Ge5 Se7 Sn2 in C2/m, no. 12, uniaxial [001] strain of -3% / PBEsol / cell length a 17.54 Å / lattice constant b 4.043 Å / c-axis length 9.600 Å / density 6.045 g/cm^3 / average nearest-neighbour interatomic distance 2.759 Å / min. Ge–1NN distance 2.717 Å
H1 La1 O1 in Fddd, no. 70, at 6 GPa / PBE / cell length a 7.512 Å / lattice constant b 9.241 Å / c-axis length 11.39 Å / density 5.240 g/cm^3 / average nearest-neighbour interatomic distance 2.346 Å / min. H–1NN distance 2.338 Å
ordered Hf₀.₅Zr₀.₅Se₂ in P3̄m1, no. 164 / rev-vdW-DF2 / cell length a 3.751 Å / c-axis length 24.61 Å / density 6.486 g/cm^3 / average nearest-neighbour interatomic distance 2.685 Å
Nd2CoO4 in Fmmm / PBEsol (remark: not the ground state) / cell length a 5.213 Å / lattice constant b 5.273 Å / c-axis length 12.29 Å / density 8.092 g/cm^3 / average nearest-neighbour interatomic distance 2.066 Å
barium cadmium phosphide (BaCd₂P₂) in P3̄m1, no. 164, at 6 GPa / PBEsol / cell length a 4.260 Å / c-axis length 7.232 Å / density 6.197 g/cm^3 / average nearest-neighbour interatomic distance 2.683 Å / average distance from the Ba site to its 6 nearest neighbors 3.098 Å; vs lab value: BaCd2P2 (P-3m1) at ambient pressure: a = 4.402 Å (powder, Guinier X-ray diffraction)
FeCo₂Ni₄ intermetallic in R3̄m, no. 166 / PBEsol / cell length a 2.450 Å / c-axis length 42.31 Å / density 9.252 g/cm^3 / average nearest-neighbour interatomic distance 2.443 Å
ideal β-cristobalite SiO₂ / PBEsol / cell length a 7.435 Å / density 1.942 g/cm^3 / average nearest-neighbour interatomic distance 1.610 Å; vs lab value: a = 7.131 Å (high-cristobalite, high-temperature form), density = 2.22 g/cm³ (high-temperature cristobalite (cubic), high-temperature form)
S5 Te1 W3, 2D form / PBEsol / cell length a 3.203 Å / lattice constant b 16.54 Å / average nearest-neighbour interatomic distance 2.429 Å / thickness excluding van der Waals radii 3.556 Å / min. W–1NN distance 2.388 Å / longest W bond length in the first coordination shell 2.705 Å
lutetium gallium oxide (LuGaO₃) in P6₃/mmc, no. 194, uniaxial [11̄00] strain of -1.2% / PBEsol / cell length a 3.390 Å / c-axis length 11.62 Å / density 8.342 g/cm^3 / average nearest-neighbour interatomic distance 1.978 Å / min. Ga–1NN distance 1.913 Å / longest Ga bond length in the first coordination shell 1.967 Å; vs lab value: unstrained LuGaO3 (phase not stated): density = 8.8 g/cm³
copper selenide (CuSe) in Cmcm, no. 63, uniaxial [001] strain of +1.5% / r2SCAN / cell length a 3.923 Å / lattice constant b 6.991 Å / c-axis length 17.40 Å / density 5.950 g/cm^3 / average nearest-neighbour interatomic distance 2.358 Å / min. Cu–1NN distance 2.281 Å; vs lab value: unstrained CuSe (klockmannite (α), P63/mmc): density = 5.99 g/cm³
ordered BaS₀.₅Te₀.₅ in R3̄m, no. 166, under biaxial strain of -1.5% in the (0001) plane / r2SCAN / cell length a 4.679 Å / c-axis length 23.78 Å / density 4.798 g/cm^3 / average nearest-neighbour interatomic distance 3.301 Å / min. S–1NN distance 3.248 Å / longest S bond length in the first coordination shell 3.248 Å
Ni3Cu3Sn2 in R-3m, at 5 GPa / PBE / cell length a 4.204 Å / c-axis length 20.85 Å / density 9.430 g/cm^3 / average nearest-neighbour interatomic distance 2.564 Å / min. Sn–1NN distance 2.558 Å / longest Sn bond length in the first coordination shell 3.016 Å
Na2 O3 Si1 in Cmc2₁, no. 36 / PBEsol / cell length a 10.55 Å / lattice constant b 6.097 Å / c-axis length 4.819 Å / density 2.616 g/cm^3 / average nearest-neighbour interatomic distance 1.851 Å; vs lab value: a = 10.43, b = 6.02, c = 4.81 Å (diffraction, on the paper's own axes), density = 2.61 g/cm³ (orthorhombic, 293 K)
Bi1 Mn1 Pd1 Sb1 in P3m1, no. 156, under biaxial strain of +1.5% in the (0001) plane / PBEsol / cell length a 4.242 Å / c-axis length 5.452 Å / density 9.616 g/cm^3 / average nearest-neighbour interatomic distance 2.724 Å / min. Pd–1NN distance 2.650 Å / longest Pd bond length in the first coordination shell 2.818 Å
C15 HfCo₂ in Fd3̄m, no. 227, ISPIN = 1 / PBE / cell length a 6.850 Å / density 12.25 g/cm^3 / average nearest-neighbour interatomic distance 2.561 Å; vs lab value: HfCo2 (C15 Cu2Mg type, Fd-3m): a = 6.918 Å
La2NiSiO6 in P4/mmm, at 9 GPa / PBEsol (remark: not the ground state) / cell length a 3.691 Å / c-axis length 7.586 Å / density 7.402 g/cm^3 / average nearest-neighbour interatomic distance 1.946 Å / min. Ni–1NN distance 1.845 Å / longest Ni bond length in the first coordination shell 1.845 Å
barium strontium niobium oxide (BaSrNb₂O₆) in P4/mmm, no. 123, under biaxial strain of -2.25% in the (001) plane / PBEsol / cell length a 3.959 Å / c-axis length 8.220 Å / density 6.531 g/cm^3 / average nearest-neighbour interatomic distance 2.159 Å / min. Nb–1NN distance 1.980 Å / longest Nb bond length in the first coordination shell 2.090 Å
cesium silver tantalum sulfide (Cs₂AgTaS₄) in Fddd, no. 70, uniaxial [100] strain of -1.5% / PBEsol / cell length a 5.789 Å / lattice constant b 14.16 Å / c-axis length 24.46 Å / density 4.524 g/cm^3 / average nearest-neighbour interatomic distance 2.620 Å / min. S–1NN distance 2.288 Å; vs lab value: Cs2AgTaS4 (Fddd): a = 5.976, b = 14.098, c = 24.61 Å (diffraction, on the paper's own axes)
NbRuRhCo in Pmmm / PBEsol / cell length a 3.729 Å / lattice constant b 3.765 Å / c-axis length 3.812 Å / density 11.04 g/cm^3 / average nearest-neighbour interatomic distance 2.650 Å / min. Ru–1NN distance 2.650 Å
demicheleite-(Br) (BiSBr) in Pnma, +1.2% uniaxial strain along [001] / PBE+D3(BJ) / cell length a 8.125 Å / lattice constant b 4.041 Å / c-axis length 9.834 Å / density 6.602 g/cm^3 / average nearest-neighbour interatomic distance 2.770 Å / min. Br–1NN distance 3.048 Å; vs lab value: BiSBr (Pnma): a = 8.02, b = 4.01, c = 9.7 Å (diffraction, on the paper's own axes); unstrained BiSBr (Pnma): density = 6.83 g/cm³ (298 K, X-ray)
Ba1 F1 Li1 Te1 in P4/nmm, no. 129 / PBEsol / cell length a 4.467 Å / c-axis length 9.616 Å / density 5.035 g/cm^3 / average nearest-neighbour interatomic distance 2.711 Å / min. Ba–1NN distance 2.649 Å / longest Ba bond length in the first coordination shell 2.649 Å
wurtzite ZnS, uniaxial [112̄0] strain of +0.8% / PBEsol / cell length a 3.782 Å / c-axis length 6.202 Å / density 4.189 g/cm^3 / average nearest-neighbour interatomic distance 2.321 Å / min. S–1NN distance 2.321 Å / longest S bond length in the first coordination shell 2.325 Å; vs lab value: unstrained ZnS (hexagonal, P63mc): a = 3.814, c = 6.258 Å; unstrained ZnS (wurtzite 2H, P63mc): density = 4.09 g/cm³ (X-ray density)
Ga3P2As in Imm2, +1.2% uniaxial strain along [001] / PBE / cell length a 3.934 Å / lattice constant b 11.80 Å / c-axis length 5.649 Å / density 4.381 g/cm^3 / average nearest-neighbour interatomic distance 2.403 Å / min. P–1NN distance 2.390 Å
lead niobium zirconium oxide (Pb₂NbZrO₆) in P4/mmm, no. 123, under biaxial strain of -4.5% in the (001) plane / PBE / cell length a 3.950 Å / c-axis length 8.572 Å / density 8.624 g/cm^3 / average nearest-neighbour interatomic distance 2.162 Å / min. O–1NN distance 1.975 Å / longest O bond length in the first coordination shell 2.193 Å